When α-LiGaO₂ (R3̄m, no. 166) is calculated with HSE06@PBE, the calculated min. direct gap is 5.921 eV. In experiments on LiGaO2 (Pna21), the band gap is 5.2 eV.
When RbO₃Cl (R3m, no. 160) is calculated with PBEsol, the second-order elastic constant C33 is 15.08 GPa, the second-order elastic constant C44 is 11.31 GPa, the VRH Poisson's ratio is 0.253, the longitudinal sound speed in the polycrystalline material is 3.030 km s⁻¹, the S-wave velocity of the polycrystalline material is 1.743 km s⁻¹ and the Debye temperature ΘD from the average sound velocity is 223.0 K.
We ran r2SCAN on PtCu₂Al (P3̄m1, no. 164) and found that its bulk modulus B0 is 170 GPa.
When half-Heusler TaCoSn (F4̄3m, no. 216) is calculated with LDA, the conduction-band effective mass is 1.19 m_e.
We ran LDA on fcc Cu and found that its D(E) averaged from about 0.2 eV below to about 0.2 eV above EF is 0.277 states/eV per atom, its Fermi-surface average of vF is 11.50 10⁵ m/s, its orientationally averaged unscreened plasma frequency is 9.490 eV and its ⟨ρλ⟩ (orientational average) is 6.315 10⁻¹⁶ Ω m². When Cu (Fm-3m) is measured, the plasma energy is 8.4 eV (300 K, infrared Drude fit).
We ran PBEsol on α-W and found that its mean atomic volume is 15.7 Å³/atom. Experiment gives it a volume of 15.85 Å³/atom (diffraction).
We ran PBEsol on D022 TaAl₃ (I4/mmm, no. 139) (external pressure of 6 GPa) and found that its D(E) averaged from about 0.2 eV below to about 0.2 eV above EF is 0.144 states/eV per atom, its orientationally averaged unscreened plasma frequency is 1.991 eV, its ħω_p,ab is 1.952 eV, its bare c-axis plasma frequency ωp,c is 2.066 eV, its ⟨ρλ⟩ (orientational average) is 53.36 10⁻¹⁶ Ω m² and its resistivity–mean free path product in the basal plane is 60.24 10⁻¹⁶ Ω m².
When Zr2CN (P4/mmm) is calculated with LDA (VWN), the D(E) averaged from about 0.2 eV below to about 0.2 eV above EF is 0.252 states/eV per atom and the Fermi-surface average of vF is 7.973 10⁵ m/s.